Simulation summary

Compound & Space group & Method & Result & lab value \\
\hline
trigonal Pd₂HgSe₃ & #164 & r²SCAN & compression modulus 59 GPa & - \\
rhombohedral MnAgCl₃ & #161 & r²SCAN & mass density 4.05 g cm⁻³; energy relative to the most stable decomposition products 15 meV per atom; cohesive energy per atom 3.21 eV per atom & - \\
Ba2PbCoO6 & Fm-3m & r2SCAN+U & E_f -1.85 eV per atom & - \\
trigonal AlWSi & #153 & r²SCAN & E_f -0.25 eV per atom & - \\
monoclinic VP₂O₇ & #4 & PBE+U & V/N 13.1 Å3/atom & volume = 12.38 Å³/atom (diffraction) \\
Ca3Cu3ZnAl & Cmc21 & r²SCAN & total magnetic moment per atom 0.00 Bohr magnetons per atom & - \\
beta-Ca₂SiO₄ & - & r²SCAN & mass density 3.33 g cm⁻³; energy relative to the most stable decomposition products 14 meV per atom; cohesive energy per atom 6.20 eV per atom & density = 3.326 g/cm³ (β (larnite), single crystal, single-crystal diffraction) \\
rhombohedral AlLiCs₂F₆ & #166 & GGA-PBEsol & E_f -3.19 eV per atom & - \\
orthorhombic NiCs₂O₃ & #63 & r2SCAN+rVV10 & V/N 21.5 Å3/atom & - \\
YAlCl6 & P312 & HSE & calculated min. direct gap 5.72 eV & - \\
orthorhombic In₂ZnPbSe₄ & #36 & r2SCAN+rVV10 & E_f -0.59 eV per atom & - \\
triclinic MnCuF₆ & #2 & r²SCAN & total magnetic moment per atom 0.25 Bohr magnetons per atom & - \\